Calculated properties

According to TASK, M'-O4TaY in P2/c has a theoretical Eg^dir of 5.624 eV. As measured, O4TaY (C2/c) has an optical gap of 5.0 eV (single crystal, absorption edge from Tauc plots of polarized transmittance).
At the DFT-HSE06 level, orthorhombic AlAs2Ga3P2 in Pmm2 shows a theoretical Eg^dir of 2.113 eV.
According to DFT-HSE06, Rb2HfBrI5 in I4mm (on the lattice of Cs2HfBrI5) has a theoretical Eg^dir of 3.110 eV.
At the DFT-HSE06 level, triclinic Au4Br3ISe4 in P1 shows a theoretical Eg^dir of 1.286 eV.